{"compound": "wurtzite magnesium telluride", "system": "(0001)-plane biaxial strain: +1.5%", "experiment": "unstrained MgTe (β, wurtzite, P63mc): band gap 3.49 eV (direct)", "method": "B1WC", "theoretical smallest valence-to-conduction band gap at the same k-point [eV]": 3.183, "strain energy [meV/atom]": 2.994, "mean biaxial stress (tension positive) [GPa]": 0.890}
{"compound": "In3AlAs4", "space_group": "P3m1", "system": "+1.5% biaxial strain in the (0001) plane, other dimensions held", "method": "MGGAC", "theoretical smallest valence-to-conduction band gap at the same k-point [eV]": 1.365}
{"compound": "zinc metavanadate", "space_group": "C2, monoclinic", "system": "(100)-plane biaxial strain: -0.75%", "experiment": "unstrained ZnV2O6 (C2/m): smallest direct gap 2.6 eV (powder, diffuse reflectance)", "method": "B3LYP", "theoretical smallest valence-to-conduction band gap at the same k-point [eV]": 4.442}
{"compound": "CdPb₄Te₅", "space_group": "I4/mmm, tetragonal", "method": "HSE06", "theoretical smallest valence-to-conduction band gap at the same k-point [eV]": 1.329, "harmonic average of the effective mass of holes over crystal directions [m_e]": 0.161}